TiIrSi2 (Pmn21); DFT (PBE); density of states within about 0.2 eV of the Fermi energy: 0.535 states/eV per atom
Al5In2As7 (I-4m2), neutral antisite Al on the As sublattice (AlAs) (site 4 of 4), 28-atom simulation cell; DFT (PBEsol); mean outward relaxation of the nearest neighbours around the defect: 0.097 Å; maximum host-atom displacement Δr_max: 0.101 Å
Cu (Fm-3m), (001) surface, 5.4 Å film; DFT (PBE) (remark: doubtful); density of states within about 0.2 eV of the Fermi energy: 0.362 states/eV per atom
Ge3Si2C3 (11-20) surface (P3m1), thickness t = 8.2 Å; DFT (PBE); ⟨d_NN⟩: 1.931 Å; separation of the film's two opposite outermost atomic planes: 8.710 Å; shortest interatomic contact: 1.357 Å
ordered Zr0.5Ti0.5O2 (100) surface (C2/m), thickness t = 12.2 Å; DFT (PBE); theoretical direct band gap: 3.430 eV [expt.: bulk Zr0.5Ti0.5O2 (alloy, Pbcn): band gap = 3.65 eV (diffuse reflectance at room temperature)]
InBr (Cmcm), (010) surface, 6.0 Å film; DFT (PBEsol); γ_surf: 0.13 J m-2
ZrHfS2Se2 (P2/m), atomically thin sheet, thickness of 2 layers; PBE0@PBE; theoretical direct band gap: 2.117 eV
IrAl (R-3m); DFT (PBE); density of states within about 0.2 eV of the Fermi energy: 0.511 states/eV per atom; average band velocity magnitude at E_F: 7.027 10⁵ m/s
α-Ti (P63/mmc), neutral Ti vacancy, 36-atom cell, from the pure elements; MEAM (force field); formation enthalpy: 1.82 eV [expt.: Ti (P63/mmc): vacancy formation energy = 1.27 eV]
LaCu2InO4 (C2/m); hybrid DFT (HSE06); theoretical band gap E_g: 2.34 eV
ordered Sb2Se1.5S1.5, atomically thin sheet; hybrid DFT (HSE06) (remark: doubtful: a label or description may not fit the structure that was computed); theoretical band gap E_g: 1.31 eV
AlTi2Ru3 (P-3m1); DFT (PBE); theoretical band gap E_g: 0.00 eV